DD-RSH-CAM predicts that neutral antisite selenium on the sulfur sublattice (site 1 of 2) in Cd3SSeTe [Pm, No. 6] (24-atom host supercell) has a theoretical width of the largest electronic gap close to EF of 1.551 eV and a theoretical occupied-unoccupied gap of 1.551 eV.
HSE06 gives LiMgLa2Rh2Si4 [C222, No. 21] a volume per atom of 18.2 Å³/atom.
r2SCAN+rVV10 gives iridium at the cobalt position (next to 6 Sc and 3 Zn) in ScCoZn [P31m, No. 157] (substituted fraction x = 1/9) an energy of substitution of -1.57 eV.
HSE06 predicts that a (100) slab of Ta2Nb [I4/mmm, No. 139] (thickness t = 9.8 Å) has a theoretical band gap of 0.00 eV.
MACE-MPA-0 (machine-learned potential) gives Cu2AgInTiSe4 [P-42m, No. 111] a volume per atom of 26.7 Å³/atom.
rMS-RPBEl predicts that a (11-20) slab of YbCuSb [P63mc, No. 186] (thickness t = 8.9 Å) (remark: 4f levels left out) has an EA of 3.06 eV.
r2SCAN predicts that Be substituting for Ag in AgGaTe2 [I-42d] (1 in 8) has a mean dopant-site bond length (CN = 4) of 2.502 Å and a relative change in volume per atom of -1.258 %.
rVV10 predicts that a 2D form of Sb2S3 [P-1, No. 2] (number of layers: 1) has a theoretical band gap of 2.00 eV. In experiments on bulk Sb2S3 (orthorhombic stibnite, Pnma), the band gap is 1.7 eV (single crystal, optical absorption).
PET-OMat-S (machine-learned potential) predicts that Y5PtSe4 [I4/mmm, No. 139] has a bulk modulus K of 76 GPa.
r2SCAN-L gives a neutral vacant gallium site in YAu2GaAl [P4/nmm, No. 129] (supercell size: 30 atoms, reference: pure elements) (remark: doubtful: it includes the strain energy of another functional's geometry) a defect formation energy of 1.05 eV.
r2SCAN+rVV10 predicts that B19 WIr (remark: doubtful: it includes the strain energy of another functional's geometry) has an E_f of -0.30 eV/atom.
DD-RSH-CAM predicts that Na2HgBr4 [Cmmm, No. 65] has a theoretical width of the largest electronic gap close to EF of 4.478 eV and a theoretical occupied-unoccupied gap of 4.478 eV.
PBEsol gives indium at the zinc position (site 4 of 4) in Mg4Zn4S5Se3 [P3m1, No. 156] (substituted fraction x = 1/12) a theoretical width of the largest electronic gap close to EF of 1.477 eV and a theoretical occupied-unoccupied gap of 0.000 eV.
r2SCAN gives a (001) slab of Sc3SeS2 [Immm, No. 71] (thickness t = 22.2 Å) a DOS near EF (about ±0.2 eV) of 0.618 states/eV per atom.
PBEsol predicts that tellurium at the selenium position (site 2 of 2) in Cu2CdSnSSe3 [Cm, No. 8] (substituted fraction x = 1/12) has an energy of substitution of 0.49 eV.
PBEsol predicts that a neutral native strontium interstitial in Sr2LuBiO6 [C2/m, No. 12] (supercell size: 30 atoms, reference: pure elements) has a defect formation energy of 0.93 eV.